Simulation summary

When C2H6N4O2 [P2_1/c] is calculated with OFR2, the computed band gap is 2.89 eV.
We ran HSE on In8AlGaP6Sb4 [C2] (shear strain of +1.5% between the [100] and [010] directions) and found that its computed band gap is 0.59 eV.
We ran HSE on SnPbGe4Si10 [Amm2] ((010) biaxial strain, ε = -0.75%) and found that its computed band gap is 0.92 eV.
When UNBr [P4/nmm] is calculated with HSE06+D3(BJ) (remark: doubtful), the computed band gap is 0.74 eV.
When Freon 13 (CClF3) [Cmc2_1] (at 3 gigapascals) is calculated with r²SCAN, the computed band gap is 7.21 eV.
We ran HSE on Co6Sn5Al [Cmmm] ((010) biaxial strain, ε = +2.4%) and found that its computed band gap is 0.00 eV.
When Sr2Lu2O5 [P4/mmm] is calculated with HISS, the computed band gap is 4.44 eV.
When PoSe3 [Im-3m] is calculated with HSE, the computed band gap is 0.00 eV.
Experiment gives unstrained LaGa2 (P6/mmm) a band gap of 0 eV (a metal, no gap). We ran SG4 on LaGa2 [P6/mmm] (+2% uniaxial strain parallel to [1-100]) and found that its computed band gap is 0.00 eV.
When PbSnMgTe3 [Imm2] (+3% biaxial strain in (100), no Poisson relaxation) is calculated with GW (G0W0@HSE06), the computed band gap is 0.62 eV.
When In5AlP6 [Pm] ((010) biaxial strain, ε = +2.25%) is calculated with PBE0-1/3, the computed band gap is 2.50 eV.
When Ge3Si6C5 [R3m] (at 1 gigapascals) is calculated with DFT-LDA, the computed band gap is 0.00 eV.
We ran HSE on CsPbSiO3F [P-6m2] (on the lattice of CsPbCO3F) and found that its computed band gap is 4.40 eV.
When Ba2Mg4Ni2ZnCd [P4mm] is calculated with HSE, the computed band gap is 0.00 eV.
We ran HSE on Pd8Sn2Bi [C2/m] (-1.6% uniaxial strain parallel to [100]) and found that its computed band gap is 0.00 eV.
We ran MS2 on Ga4B3As7 [R3m] (+2% biaxial strain in the (0001) plane) and found that its computed band gap is 0.49 eV.
When wolframite indium orthoniobate ((001) biaxial strain, ε = -1%) is calculated with HSE, the computed band gap is 4.93 eV.
When Nb5W2 [R-3m] (cell parameters taken from V5W2) is calculated with HSE, the computed band gap is 0.00 eV.
When ScNiCr2O6 [R3] is calculated with r²SCAN (remark: not the ground state), the computed band gap is 0.00 eV.
When HgS (P3221) is measured, the band gap is 2.0 eV. We ran QSGW on cinnabar (HgS) [P3221] and found that its computed band gap is 3.06 eV.
We ran r2SCAN+rVV10 on MoBr4 [C2/m] (+0.8% uniaxial strain along [001]) and found that its computed band gap is 0.00 eV.
We ran v2-sregTM on WMo2Co2 [I4mm] and found that its computed band gap is 0.00 eV.
When Ca2Au2AsSb [P3m1] (+3% biaxial strain in the (0001) plane, other dimensions held) is calculated with GGA-PBEsol, the computed band gap is 0.00 eV.
We ran GGA-PBEsol on Co3GaVSe8 [R3m] and found that its computed band gap is 0.00 eV.